Calculations on L10 NiFe in P4/mmm, no. 123 (uniaxial strain ε = +1.5% along [100]) with LDA yield a volume of 10.4 Å³ per atom. In experiments on unstrained NiFe (P4/mmm), the volume is 11.49 Å³/atom (diffraction).